Calculated properties

Formula; Symmetry; System; Functional; Remark; Highest-frequency Γ mode without LO–TO splitting [cm^-1]; experiment
Sr2Mn2OTe2F2; I4/mmm, no. 139; -1.5% uniaxial strain parallel to [110]; CHGNet 0.3.0 (machine-learned potential); without LO-TO splitting; 367; -
CaLaPt2Zn2; P-3m1, no. 164; lattice parameters set to SrLaPt2Zn2 values; r²SCAN; without LO-TO splitting; 186; -
MgAgZn2; P4/mmm, no. 123; lattice parameters set to MgPdZn2 values; HISS; without LO-TO splitting; 292; -
Zr2Nb2CN3; Cmmm; -; MACE-MPA-0 (machine-learned potential); without LO-TO splitting; 573; -
BaZnTe2O7; Ama2, no. 40; ε_biax = -3% in the (001) plane; HSE; without LO-TO splitting; 841; -
Al7P4Sb3; R3m, no. 160; -; GGA-PBEsol; without LO-TO splitting; 446; -
gamma-TiAl; -; -1% uniaxial strain parallel to [001]; EAM (force field); without LO-TO splitting; 419; -
ZrTiAs2; P-3m1, no. 164; -; PET-OMat-S (machine-learned potential); without LO-TO splitting; 255; -
BaSr2O3; P-3m1, no. 164; -; GGA-PBEsol; without LO-TO splitting; 424; -
MnFe2Ni3; P4/mmm; -; MEAM (force field); without LO-TO splitting; 275; -
V4Cr; I4/m, no. 87; -; r²SCAN; without LO-TO splitting; 281; -
chalcopyrite AgAlS2; -; under 1.5 GPa; GGA-PBEsol; without LO-TO splitting; 447; -
Rb3K3TeS2Se3; R3, no. 146; +1.5% uniaxial strain parallel to [1-100]; PET-OMat-S (machine-learned potential); without LO-TO splitting; 347; -
InPb; P4/mmm, no. 123; lattice parameters set to InSn values; HSE; without LO-TO splitting; 83; -
CdGeN2; R3m; -; rev-vdW-DF2; without LO-TO splitting; 810; -
hexagonal diamond Si; P63/mmc, no. 194; ε_biax = -3% in the (10-10) plane; r²SCAN; without LO-TO splitting; 542; unstrained Si (4-layer polytype, P63/mmc): highest zone-centre phonon = 516 cm⁻¹ (powder, Raman at room temperature)
GaAl6N3As4; C2/m; -; r²SCAN; without LO-TO splitting; 858; -
Hg2Be4S3Se3; P3m1, no. 156; -; SevenNet-0 (machine-learned potential); without LO-TO splitting; 598; -
BeHgZn2S4; R3m, no. 160; -; MACE-MPA-0 (machine-learned potential); without LO-TO splitting; 541; -
In3Al2P3As2; R3m; at 6 GPa; GFN1-xTB (tight binding); without LO-TO splitting; 450; -
Rh2PdZn3; P4/mmm, no. 123; -; GGA-PBEsol; without LO-TO splitting; 231; -
kesterite CdAg2SnS4; -; -; PET-OMat-S (machine-learned potential); without LO-TO splitting; 309; -
Rb2TeO4; I4/mmm; -; HSE; without LO-TO splitting; 745; -
AgInAt4; I-4, no. 82; ε_biax = +0.8% in the (001) plane; GGA-PBEsol; without LO-TO splitting; 151; -
Mg2Hg2S3Se; P3m1, no. 156; lattice parameters set to Mg2Cd2S3Se values; GGA-PBEsol; without LO-TO splitting; 354; -
KAuS; Cmcm; -; PET-OMAD-S (machine-learned potential); without LO-TO splitting; 327; -
AuInSb; P4/nmm, no. 129; -; MACE-MPA-0 (machine-learned potential); without LO-TO splitting; 124; -
TiAgF6; P-1, no. 2; -; SevenNet-l3i5 (machine-learned potential); without LO-TO splitting; 566; -
Cs2GeSeTe; P21/m, no. 11; -; GGA-PBEsol; without LO-TO splitting; 246; -
Ge5Si3; R3m, no. 160; uniaxially strained by +2.4% along [11-20], zero transverse strain; r²SCAN; without LO-TO splitting; 404; -
Mg6TiO8; Fm-3m, no. 225; +0.75% uniaxial strain parallel to [001]; rigid-ion Morse (force field); without LO-TO splitting; 779; -
double perovskite MgLa2GeO6; -; under 5 GPa; PBE0; without LO-TO splitting; 766; -